Calculated properties

r²SCAN run on Tl-2212 (Tl2Cu2CaBa2O8), at 4 GPa finished: atomic volume = 14.2 Å³/atom; vs experiment: Tl2Cu2CaBa2O8 (I4/mmm) at ambient pressure: volume = 14.52 Å³/atom (diffraction)
PET-OMat-S+D3(BJ) (machine-learned potential) run on rhombohedral ScLiSeTe (R3m) finished: c44 = 8.46 GPa, Poisson's ratio νH in the Hill approximation = 0.420, longitudinal sound speed in the polycrystalline material = 3.263 km s⁻¹, isotropic aggregate VS = 1.213 km s⁻¹, Debye temperature from elastic constants = 135.7 K
PET-OMAD-S (machine-learned potential) run on tetragonal In2HgPt3 (P4/mmm), +1.5% biaxial strain in the (001) plane finished: energy difference ΔE with respect to the unstrained lattice = 0.846 meV per atom, mean in-plane normal stress in the tension-positive convention = 0.426 GPa
HSE06 run on RbZnP (P-6m2) finished: calculated direct gap Eg,dir = 1.433 eV, GH = 25.79 GPa, Young's modulus E in the Hill approximation = 62.97 GPa, c11 = 108.0 GPa, c12 = 30.36 GPa, c13 = 7.54 GPa
r²SCAN run on monoclinic Cu2SnSeS2 (C2/m) (remark: doubtful: it relaxed to a cell whose proportions differ from the given one's by over 8%) finished: atomic volume = 21.7 Å³/atom
optB88-vdW run on SnSe (R-3m) finished: E_f = -0.45 eV atom⁻¹; vs experiment: SnSe (Pnma): formation enthalpy = -88.6 kJ/mol
optB88-vdW run on rhombohedral GaHfS2 (R-3m) finished: E_f = -1.32 eV atom⁻¹
PBEsol run on AgRuNi2C (P4/mmm), on the lattice of MgRuNi2C finished: calculated band gap = 0.00 eV
MACE-MPA-0 (machine-learned potential) run on hexagonal HgCsNO3Cl2 (P63/mmc), +0.5% biaxial strain in the (10-10) plane finished: atomic volume = 23.6 Å³/atom
TM run on TiGa4 (Im-3m) (remark: doubtful: it includes the strain energy of another functional's geometry) finished: E_f = 0.07 eV atom⁻¹
PET-MAD-S 1.6 (machine-learned potential) run on AlNb2C MAX phase, +3.6% uniaxial strain along [11-20] finished: energy difference ΔE with respect to the unstrained lattice = 13.65 meV per atom, applied uniaxial stress (σ > 0 for tension) = 8.060 GPa
r²SCAN run on cubic MoCl3 (Pm-3m) finished: atomic volume = 27.2 Å³/atom; vs experiment: MoCl3 (C2/c): volume = 22.32 Å³/atom (diffraction)
TM run on tetragonal AuLa2LiO2Te2 (P-4m2), on the lattice of LiLa2AuO2Se2 finished: electron effective mass m* = 0.40 m0
PET-OMat-S (machine-learned potential) run on trigonal MoTa4Si3C8 (P3m1) finished: bulk elastic modulus = 192 GPa
HSE12s run on rock-salt GaP (Fm-3m) finished: atomic volume = 16.6 Å³/atom; vs experiment: GaP (F-43m): volume = 20.24 Å³/atom (diffraction)
r²SCAN run on tetragonal InRu2Y3 (P4/mmm), +2% uniaxial strain along [100] finished: DOS within ~0.2 eV of EF = 0.505 states/eV per atom, energy difference ΔE with respect to the unstrained lattice = 3.150 meV per atom, applied uniaxial stress (σ > 0 for tension) = 2.322 GPa